DFT results

[DFT-r2SCAN] cristobalite-type BPO4 in I-4, +3% biaxial strain in the (100) plane: c = 6.861 Å, density ρ = 2.623 g cm⁻³, average nearest-neighbor distance = 1.480 Å, relative change in the (100) interplanar spacing = -0.061 %; vs experimental value: BPO4 (tetragonal, I-4): density 2.804 g/cm³ (X-ray density, grown by chemical transport); unstrained BPO4 (tetragonal, I-4): a = 4.342, c = 6.645 Å
[DFT-r2SCAN] KO3Br in R3m, (0001) biaxial strain, ε = +3.6% (remark: doubtful): c = 7.849 Å; vs experimental value: unstrained KO3Br (G0_7 type, R3m): a = 6.02, c = 8.16 Å
[PBE+D3(BJ)] cadmium(II) chloride (CdCl2) in R-3m, uniaxial strain ε = +0.8% along [11-20]: c = 17.42 Å, density ρ = 4.047 g cm⁻³, average nearest-neighbor distance = 2.649 Å, minimum first-shell distance around Cd = 2.649 Å, longest Cd bond length in the first coordination shell = 2.661 Å, avg. transverse strain εT = -0.267 %; vs experimental value: unstrained CdCl2 (C19, R-3m): density 4.047 g/cm³; unstrained CdCl2 (hexagonal, R-3m): a = 3.854, c = 17.46 Å
[DFT-PBEsol] tetragonal lead titanium oxide in P4mm (remark: doubtful): c = 4.190 Å; vs experimental value: a = 3.904, c = 4.152 Å (tetragonal perovskite, 300 K)
[DFT-PBEsol] 3R-CaSi2 in R-3m, -2.4% uniaxial strain along [11-20]: c = 15.71 Å, density ρ = 2.470 g cm⁻³, average nearest-neighbor distance = 2.604 Å, minimum first-shell distance around Ca = 3.044 Å, longest Ca bond length in the first coordination shell = 3.107 Å, avg. transverse strain εT = 0.493 %; vs experimental value: unstrained CaSi2 (3-layer polytype, R-3m): a = 3.825, c = 15.882 Å (powder X-ray diffraction); unstrained CaSi2 (C12, R-3m): density 2.5 g/cm³
[PBE+D3(BJ)] CdCl2-type CdBr2 in R-3m, +3% uniaxial strain along [11-20]: c = 18.70 Å, density ρ = 5.131 g cm⁻³, average nearest-neighbor distance = 2.773 Å, minimum first-shell distance around Br = 2.773 Å, longest Br bond length in the first coordination shell = 2.823 Å, avg. transverse strain εT = -0.933 %; vs experimental value: unstrained CdBr2 (CdCl2 type, R-3m): c = 18.67 Å; unstrained CdBr2 (R-3m): density 5.19 g/cm³ (298 K)
[DFT-PBEsol] hexagonal tungsten monocarbide, (10-10) biaxial strain, ε = +1.5%: c = 2.871 Å, density ρ = 15.48 g cm⁻³, average nearest-neighbor distance = 2.199 Å, minimum first-shell distance around C = 2.199 Å, longest C bond length in the first coordination shell = 2.213 Å, relative change in the (10-10) interplanar spacing = -0.873 %; vs experimental value: unstrained WC (hexagonal, P-6m2): density 15.8 g/cm³ (X-ray density); unstrained WC (α, hexagonal, P-6m2): a = 2.906, c = 2.839 Å
[DFT-PBEsol] Zr2Ni in I4/mcm, uniaxial strain ε = +1.2% along [100]: c = 5.135 Å, density ρ = 7.529 g cm⁻³, average nearest-neighbor distance = 2.667 Å, minimum first-shell distance around Ni = 2.568 Å, longest Ni bond length in the first coordination shell = 2.743 Å, avg. transverse strain εT = -0.479 %; vs experimental value: unstrained Zr2Ni (I4/mcm): density 7.234 g/cm³ (single crystal, 293 K); unstrained Zr2Ni (tetragonal, I4/mcm): a = 6.425, c = 5.299 Å (X-ray diffraction)
[DFT-PBEsol] BeZnS2 in P-4m2, +0.5% uniaxial strain along [100]: c = 5.139 Å, density ρ = 3.467 g cm⁻³, average nearest-neighbor distance = 2.169 Å, minimum first-shell distance around Be = 2.126 Å, longest Be bond length in the first coordination shell = 2.130 Å, avg. transverse strain εT = -0.129 %
[DFT-PBEsol] ordered PdGe0.5Si0.5 in P4/mmm (remark: doubtful): c = 6.677 Å
[DFT-PBEsol] hcp rhenium, (10-10) biaxial strain, ε = +3%: c = 4.576 Å, density ρ = 20.48 g cm⁻³, average nearest-neighbor distance = 2.726 Å, minimum first-shell distance around Re = 2.726 Å, longest Re bond length in the first coordination shell = 2.833 Å, relative change in the (10-10) interplanar spacing = -2.218 %; vs experimental value: unstrained Re (hcp, P63/mmc): a = 2.761, c = 4.458 Å (293 K); unstrained Re (hexagonal, P63/mmc): density 21 g/cm³ (293.15 K)
[DFT-PBEsol] GaAl2BN4 in I-42m, +0.8% biaxial strain in the (100) plane: c = 8.386 Å, density ρ = 4.190 g cm⁻³, average nearest-neighbor distance = 1.726 Å, minimum first-shell distance around Ga = 1.975 Å, longest Ga bond length in the first coordination shell = 1.975 Å, relative change in the (100) interplanar spacing = -0.772 %
[DFT-r2SCAN] NaS4I in I4_1/amd (remark: doubtful): c = 18.45 Å, average distance from the S site to its first coordination shell = 1.930 Å